Simulation summary

r2SCAN meta-GGA run on NiPa₂AsP [P6₃/mmc] finished: density = 10.66 g/cm³, energy above competing phases = 5 meV/atom, cohesive energy = 5.91 eV/atom, states at Fermi level = 0.27 per eV per atom
r2SCAN meta-GGA run on Rb2PbCl2F4 [I4/mmm] finished: computed least direct gap = 3.49 eV
DFT (PBE) run on rubidium titanium oxide (Rb₂Ti₂O₅) [C2/m] finished: volume = 17 Å³ per atom
PBE0 run on cesium zirconium fluoride (Cs₂ZrF₆) [P3̄m1] finished: magnetic moment = 0.0 μB per atom
r2SCAN+D4 run on TeO3 [R-3c] finished: magnetic moment = 0.0 μB per atom
r2SCAN meta-GGA run on MgAl2SiAs4 [Cmc21] finished: density = 3.64 g/cm³, energy above competing phases = 38 meV/atom, cohesive energy = 3.62 eV/atom
r2SCAN meta-GGA run on Gd-Mg-Ru compound Gd₂Mg₃Ru [P4/mmm] finished: density = 5.63 g/cm³, energy above competing phases = 3 meV/atom, cohesive energy = 3.41 eV/atom, states at Fermi level = 0.44 per eV per atom
DFT (PBE) run on Mg2MnTiO6 [R3] finished: volume = 10 Å³ per atom
r2SCAN meta-GGA run on titanium phosphide (TiP) [P6₃/mmc], non-spin-polarized finished: bulk modulus = 146 GPa
r2SCAN+rVV10 run on RbYS2 [P63/mmc] finished: formation energy = -2.2 eV per atom
r2SCAN+rVV10 run on NO₂OsF₆ [Cmmm] finished: largest atomic moment = 1.40 μB, magnetisation = 0.00 T, lead of parallel spins over the best other order = -3 meV per magnetic atom
r2SCAN+rVV10 run on tantalum sulfide (Ta₃S₂) [Aem2] finished: volume = 18 Å³ per atom; vs experimental value: volume = 18.05 Å³/atom (diffraction)
DFT (PBE) run on RbF [Pm-3m] finished: computed band gap = 5.9 eV; vs experimental value: RbF (rocksalt, Fm-3m): band gap = 10.5 eV (80 K, direct, Γ15(3/2)-Γ1 interband threshold, optical absorption)
DFT (PBE) run on KMn3O6 [Cmcm] finished: magnetic moment = 1.0 μB per atom
HSE06 hybrid DFT run on Zn₂SiS₄ [Pmn2₁] finished: computed band gap = 4.3 eV
r2SCAN meta-GGA run on Cu₂LiPS₄ [I4̄], non-spin-polarized finished: formation energy = -0.6 eV per atom